LDA predicts that β-Nb2C has a N(E) within ~0.2 eV of EF of 0.470 states/eV per atom.
MS0 predicts that CsLiI2 (P4/nmm, tetragonal) has a ΔEf of -1.59 eV atom⁻¹.
r2SCAN+rVV10 predicts that Nb3Se2 (I4/mmm) has a N(E) within ~0.2 eV of EF of 0.391 states/eV per atom.
r2SCAN+D3(BJ)-ATM gives KCd2InSe4 (I-42m) (remark: doubtful: it relaxed to a cell whose proportions differ from the given one's by over 8%) a ΔEf of -0.84 eV atom⁻¹.
MACE-MPA-0+D3(BJ) (machine-learned potential) predicts that CaPbCdO2Cl2 (Cm, monoclinic) has a ΔEf of -1.88 eV atom⁻¹.
LDA predicts that Sc3Ti3W2Zn4 (I4/mmm, tetragonal) has a N(E) within ~0.4 eV of EF of 1.067 states/eV per atom, a spin polarization ratio near the Fermi energy of -0.14 % and a largest local spin magnetic moment μ_spin of 0.277 μ_B.
r2SCAN predicts that TiWTaC3 (P3m1, trigonal) has a lowest zone-centre optic mode frequency (negative when imaginary) of 85.80 1/cm.
r2SCAN gives Mg3SnS4 (P4/mmm, tetragonal) a lattice parameter a of 3.837 Å, a unit-cell edge length c of 10.69 Å, a crystallographic density Dx of 3.376 g/cm^3 and a mean distance to the closest neighbouring atom of 2.589 Å.
MACE-MPA-0 (machine-learned potential) predicts that FeCo2PdN (P4/mmm, tetragonal) (remark: without LO-TO splitting) has a maximum zone-center phonon frequency (no LO-TO splitting) of 421 1/cm.
Experimentally, unstrained SnPS3 (P21/c) has a volume of 22.66 Å³/atom (diffraction). rVV10 predicts that SnPS3 (R-3) (-1% uniaxial strain along [11-20]) has an atomic volume of 24.6 Å³ per atom.
PBEsol predicts that InSnIBr2 (C2/m) has a ΔEf of -0.76 eV atom⁻¹.
r2SCAN+D3(BJ) gives Hf3SSe5 (P3m1) a crystallographic density Dx of 7.172 g/cm^3, a mean distance to the closest neighbouring atom of 2.640 Å, a lattice parameter a of 3.733 Å, a unit-cell edge length c of 18.46 Å and a mean distance d_avg of the 6 nearest atoms from the Hf site of 2.647 Å.
PBEsol predicts that Sc3FeO (Pm-3m, cubic) (remark: without LO-TO splitting) has a maximum zone-center phonon frequency (no LO-TO splitting) of 494 1/cm.
r2SCAN predicts that CuInAl3GaO8 (R3m, rhombohedral) (-1.5% isotropic strain within the (0001) plane) (remark: without LO-TO splitting) has a maximum zone-center phonon frequency (no LO-TO splitting) of 800 1/cm.
PET-OMAD-S (machine-learned potential) gives Rb2TiBr4Cl2 (I4/mmm) a Hill-averaged shear modulus GH of 6.97 GPa, a polycrystalline Young's modulus (Hill) of 17.66 GPa, a highest Γ-point phonon frequency of the simulation cell of 338.9 1/cm, a ΔH_mix relative to Rb2TiBr6 (Fm-3m) and Rb2TiCl6 (Fm-3m) of 1.468 meV atom⁻¹, a Voigt-Reuss-Hill Poisson ratio ν_VRH of 0.268 and a speed of sound (longitudinal, polycrystalline) of 2.420 km/s.
HSE06 predicts that ZnCd2Se3 (P3m1) has a lowest zone-centre optic mode frequency (negative when imaginary) of 24.29 1/cm.
PBEsol+D3 gives ZnInAsSe (R3m) (remark: doubtful: the gap is so narrow that the bands may be inverted) a hole effective mass (harmonic mean over directions) of 0.075 m_e.
LAK predicts that Rb2SeI4 (I4/mmm, tetragonal) has a ΔEf of -1.12 eV atom⁻¹.
PBEsol predicts that Ti3Pt2Al (P4/mmm) has a N(E) within ~0.2 eV of EF of 1.000 states/eV per atom, a Hill-averaged shear modulus GH of 88.66 GPa, a polycrystalline Young's modulus (Hill) of 227.1 GPa, a C11 of 292.7 GPa, a C12 of 101.7 GPa and a C13 of 124.8 GPa.
r2SCAN predicts that YZrSb (P4/nmm, tetragonal) has a lattice parameter a of 4.312 Å, a unit-cell edge length c of 8.238 Å, a crystallographic density Dx of 6.547 g/cm^3, a mean distance to the closest neighbouring atom of 3.081 Å and a mean interatomic distance between antimony and its 9 nearest neighbouring atoms of 3.105 Å.
In the lab, unstrained ZnGeP2 (I-42d) shows a highest zone-centre phonon of 399 cm⁻¹ (optical phonon spectroscopy). r2SCAN predicts that chalcopyrite ZnGeP2 (I-42d, tetragonal) (-0.5% isotropic strain within the (001) plane) (remark: without LO-TO splitting) has a maximum zone-center phonon frequency (no LO-TO splitting) of 396 1/cm.
r2SCAN predicts that Rb2Pt (Fm-3m, cubic) (remark: doubtful) has a hole effective mass (harmonic mean over directions) of 6.340 m_e.
LDA predicts that AuCu3In2 (Amm2, orthorhombic) has a N(E) within ~0.2 eV of EF of 0.234 states/eV per atom.
PBEsol predicts that 2H delafossite AuAlO2 (in the unit cell of InAlO2) has a computed band gap of 0.16 eV.